{"compound": "trigonal InAuCuSn", "space_group": "P3m1, #156", "method": "r2SCAN meta-GGA", "V/N [Å³ per atom]": 20.4}
{"compound": "hexagonal Ti₂CS", "space_group": "P6₃/mmc, #194", "system": "+2% biaxial strain parallel to (0001), zero out-of-plane strain", "method": "PW91", "DOS within ~0.2 eV of EF [states/eV per atom]": 0.300, "strain energy per atom [meV per atom]": 12.70, "mean in-plane stress (negative in compression) [GPa]": 7.853}
{"compound": "tetragonal NaZnGe", "space_group": "P4/nmm, #129", "method": "r2SCAN meta-GGA", "C44 [GPa]": 24.11, "free-carrier plasma energy averaged over all directions [eV]": 5.000, "Drude plasma frequency for light polarized in the basal plane [eV]": 5.853, "intraband plasma energy for polarisation parallel to the c axis [eV]": 2.549, "⟨ρλ⟩ (orientational average) [10⁻¹⁶ Ω m²]": 16.86, "ab-plane ρ × λ [10⁻¹⁶ Ω m²]": 12.70}
{"compound": "dolomite CaMgC₂O₆", "system": "at 9 gigapascals", "method": "GGA-PBEsol", "remark": "without LO-TO splitting", "top zone-centre optical mode [cm⁻¹]": 1488, "experiment": "CaMgC2O6 (R-3) at ambient pressure: highest zone-centre phonon = 1441 cm⁻¹ (295 K, Raman)"}
{"compound": "C15 HfW₂", "space_group": "Fd3̄m, #227", "system": "-1% axial strain in the [111] direction", "method": "GGA-PBE", "V/N [Å³ per atom]": 18.3, "experiment": "unstrained HfW2 (Fd-3m): volume = 18.23 Å³/atom (diffraction)"}
{"compound": "A15 V₃Sn", "space_group": "Pm3̄n, #223", "method": "GGA-PBE", "DOS within ~0.2 eV of EF [states/eV per atom]": 1.495}
{"compound": "monoclinic Cd₂TeS", "space_group": "Cm, #8", "method": "PBE+D3", "remark": "doubtful: it includes the strain energy of another functional's geometry", "ΔH_mix relative to CdS (P63mc) and CdTe (P63mc) [meV per atom]": 39.90}
{"compound": "cubic NbFeSb", "space_group": "F4̄3m, #216", "system": "at 12 gigapascals", "method": "GGA-PBEsol", "a-axis length [Å]": 5.776, "crystallographic density Dx [g/cm³]": 9.322, "⟨dNN⟩ [Å]": 2.501, "shortest center-to-vertex distance in the Sb coordination polyhedron [Å]": 2.501, "distance from Sb to its farthest first-shell neighbor [Å]": 2.501, "(V − V0)/V0 [%]": -5.559, "experiment": "NbFeSb (half-Heusler, F-43m) at ambient pressure: a = 5.95 Å"}
{"compound": "tetragonal La₂PTe", "space_group": "P4/mmm, #123", "method": "DFT-LDA", "V/N [Å³ per atom]": 29.1}
{"compound": "cubic HgF₂", "space_group": "Fm3̄m, #225", "system": "-0.8% axial strain in the [111] direction", "method": "r2SCAN meta-GGA", "strain energy per atom [meV per atom]": 0.093, "axial stress under uniaxial loading (tensile positive) [GPa]": -0.287}
{"compound": "tetragonal B₃N₂Sb", "space_group": "I4̄m2, #119", "method": "GGA-PBEsol", "crystallographic density Dx [g/cm³]": 5.176, "⟨dNN⟩ [Å]": 1.750, "a-axis length [Å]": 2.642, "lattice constant c [Å]": 16.75, "average distance from the Sb site to its 4 nearest neighbors [Å]": 2.642}
{"compound": "cristobalite-type BAsO4", "space_group": "I-4", "system": "+1.5% biaxial strain in the (001) plane", "method": "MACE-MPA-0 (machine-learned potential)", "strain energy per atom [meV per atom]": 1.055, "mean in-plane stress (negative in compression) [GPa]": 0.906}